First-principles data

Crystal	Space group	Case	Functional	Result	experiment
W$_{2}$MoS$_{6}$	-	2D form	HSE06	calculated min. direct gap 2.124 eV	-
Cd$_{2}$InSbO$_{6}$	R3	ε_[0001] = +1.5%, uniaxial	HSE06	calculated min. direct gap 2.341 eV; direction-averaged hole mass m$_{h}$ (harmonic mean) 2.205 m0; energy difference ΔE with respect to the unstrained lattice 1.214 meV atom⁻¹; applied uniaxial stress (σ > 0 for tension) 2.255 GPa	-
C$_{3}$H$_{5}$N$_{9}$	P$\bar{1}$	+1.5% biaxial strain parallel to (001)	evGW0@r2SCAN	calculated min. direct gap 7.027 eV	-
magnesium telluride	F$\bar{4}$3m	+1% biaxial strain parallel to (110)	WC	calculated min. direct gap 2.224 eV	unstrained MgTe (F-43m): band gap = 3.6 eV
Sb$_{4}$As$_{2}$TeS$_{3}$	Cm	ε_[010] = +0.8%, uniaxial	HSE06+D3	calculated min. direct gap 0.629 eV; energy difference ΔE with respect to the unstrained lattice 0.324 meV atom⁻¹; applied uniaxial stress (σ > 0 for tension) 0.532 GPa	-
perfluoropentacene	P2$_{1}$/c	-	HSE06+D3	calculated min. direct gap 1.081 eV	C22F14 (P21/c): band gap = 2.5 eV (film, 10 nm)
BeSnPSb	Cc	-	LMBJ	calculated min. direct gap 0.739 eV	-
lanthanum disilicate	C2/m	-	HSE06	calculated min. direct gap 6.402 eV	-